Simulation summary

With DFT (PBEsol), we obtain for CaFe<sub>2</sub>O<sub>6</sub>Zr (No. 155) an average volume per atom of 10.2 Å³/atom.
Calculations on hcp Co (No. 194) with DFT (PBEsol) yield an elastic stiffness constant C<sub>12</sub> of 189.4 GPa, an elastic stiffness constant C<sub>13</sub> of 130.9 GPa, an elastic stiffness constant C<sub>33</sub> of 465.3 GPa, an elastic stiffness constant C<sub>44</sub> of 110.7 GPa and a maximum local spin moment of 1.572 μ_B. Experiment gives it a C12 of 165 GPa (hcp, single crystal, 298 K, adiabatic), a C13 of 102.1 GPa (hcp), a C33 of 358 GPa (hcp, single crystal), a C44 of 75.5 GPa (hexagonal, single crystal, adiabatic) and an ordered moment of 1.71 μB (powder, for Co).
With DFT (LDA), we obtain for zincblende CHf a computed direct band gap of 0.197 eV.
With PET-OMAD-S (machine-learned potential), we obtain for Cl<sub>3</sub>Ge<sub>2</sub>Mg<sub>2</sub>N<sub>3</sub> (No. 146) (remark: without LO-TO splitting) a highest-frequency Γ mode without LO–TO splitting of 741 1/cm.
With optB88-vdW, we obtain for BiGe<sub>2</sub>Sb<sub>3</sub>Se<sub>8</sub> (No. 21) an average volume per atom of 27.8 Å³/atom.
Calculations on beta1-Ni<sub>3</sub>Si with DFT (r2SCAN) (remark: doubtful) yield an electronic density of states near the Fermi level (within about 0.2 eV) of 0.468 states/eV per atom.
Calculations on TiZr (No. 221) (at 15 GPa) with DFT (PBE) yield an average volume per atom of 17.6 Å³/atom.
With WC, we obtain for Cl<sub>6</sub>Cs<sub>2</sub>LiSc (No. 166) (ε<sub>biax</sub> = +1.2% in the (10-10) plane) a computed direct band gap of 3.780 eV.
Calculations on a sheet of BiTeI (+1.5% biaxial strain in its plane) with DFT (r2SCAN) (remark: doubtful) yield a valence band maximum below the vacuum level of 5.94 eV.
With DFT (r2SCAN), we obtain for GeHf<sub>2</sub>O<sub>8</sub>Si (No. 44) a m<sub>e</sub>* of 0.45 m_e.
With PET-OMat-S (machine-learned potential), we obtain for S (No. 154) (remark: doubtful: the cell is unstable against strain in DFT) an elastic stiffness constant C<sub>44</sub> of 0.46 GPa and a ν (Hill average) of 0.240. As measured, S (amorphous, glassy) has a Poisson's ratio of 0.379 (273 K).
Calculations on LiCo6P4 (P-6m2) with DFT (r2SCAN) yield an electronic density of states near the Fermi level (within about 0.4 eV) of 0.545 states/eV per atom.
With DFT (PBEsol), we obtain for GaO<sub>3</sub>Sc (No. 12) (remark: doubtful: it includes the strain energy of another functional's geometry) an E<sub>f</sub> of -2.79 eV per atom.
Calculations on InSi (No. 119) with DFT (r2SCAN) (remark: doubtful: it includes the strain energy of another functional's geometry) yield an E<sub>f</sub> of 0.45 eV per atom.
With r²SCAN+rVV10, we obtain for Se<sub>2</sub>Te<sub>2</sub>TiW (No. 156) an electronic density of states near the Fermi level (within about 0.2 eV) of 0.265 states/eV per atom.
Calculations on c-BN (ε<sub>biax</sub> = +2% in the (001) plane) with PBE0 yield a computed direct band gap of 10.76 eV. Experiment gives BN (hexagonal (layered), P63/mmc) a smallest direct gap of 6.42 eV (film, 300 K, photocurrent excitation spectroscopy).
With PBE0, we obtain for CdMnSe2 (Cm) (+1.5% uniaxial strain along [001]) a maximum local spin moment of 4.333 μ_B.
Calculations on CdZnS2 (P3m1) (+2.4% biaxial strain in the (10-10) plane, other dimensions held) with DFT (r2SCAN) yield an avg. NN distance r<sub>NN</sub> of 2.439 Å, a minimum first-shell distance around Cd of 2.536 Å and a longest Cd–X distance (X = first-shell neighbor) of 2.588 Å.
With SevenNet-0 (machine-learned potential), we obtain for Mn3Fe4Ni (C2/m) (remark: doubtful: it relaxed to a cell whose proportions differ from the given one's by over 8%; without LO-TO splitting) a highest-frequency Γ mode without LO–TO splitting of 249 1/cm.
Calculations on BiLi<sub>4</sub>O<sub>12</sub>TaV<sub>2</sub> (No. 146) (+2.4% (0001) biaxial strain, out-of-plane dimension fixed) with optB88-vdW (remark: doubtful: it includes the strain energy of another functional's geometry) yield an E<sub>strain</sub> of -0.315 meV per atom.
With rev-vdW-DF2, we obtain for As<sub>2</sub>Cl<sub>2</sub>CrV (No. 187) (uniaxial [11-20] strain of +0.5%) a c of 26.39 Å, a density of 4.997 g/cm3, an avg. NN distance r<sub>NN</sub> of 2.424 Å, a minimum first-shell distance around Cl of 2.306 Å, a longest Cl–X distance (X = first-shell neighbor) of 2.391 Å and an average lateral strain of -0.159 %.
With SevenNet-0 (machine-learned potential), we obtain for K2PdO2 (Immm) an average volume per atom of 18.0 Å³/atom.
Calculations on Zn2SSe (Ima2) with DFT (PBE) yield an E<sub>f</sub> of -0.78 eV per atom.
Calculations on a free-standing 2D crystal of GaN with DFT (PBE) yield a computed direct band gap of 2.432 eV.
Calculations on Cl<sub>8</sub>ScTa (No. 3) with DFT (PBE) yield a computed band gap of 2.03 eV.
Calculations on L12 Ni3Ge (Pm-3m) with RPBE yield an E<sub>f</sub> of -0.26 eV per atom. As measured, it has a formation enthalpy of -117 kJ/mol.
Calculations on MgNaP (No. 186) with BLYP yield an E<sub>f</sub> of -0.66 eV per atom.
With PET-MAD-S 1.6 (machine-learned potential), we obtain for ZrTaCSi (R3m) (at 3 GPa) an average volume per atom of 14.7 Å³/atom.
With DFT (PBE), we obtain for CdPPt<sub>2</sub>Y (No. 129) an electronic density of states near the Fermi level (within about 0.2 eV) of 0.476 states/eV per atom.
With DFT (r2SCAN), we obtain for Co<sub>6</sub>HfSi<sub>6</sub>Zr<sub>2</sub> (No. 12) a unit-cell parameter a of 14.21 Å, a b of 5.251 Å, a c of 5.460 Å, a density of 7.407 g/cm3, an avg. NN distance r<sub>NN</sub> of 2.350 Å and a β (conventional cell) of 103.6 °.
Calculations on Al<sub>3</sub>STe<sub>2</sub> (No. 139) (at 3 GPa) with DFT (LDA) yield an electronic density of states near the Fermi level (within about 0.2 eV) of 0.393 states/eV per atom.
With DFT (PBE), we obtain for HgTe<sub>2</sub>Zn (No. 166) a computed band gap of 0.00 eV.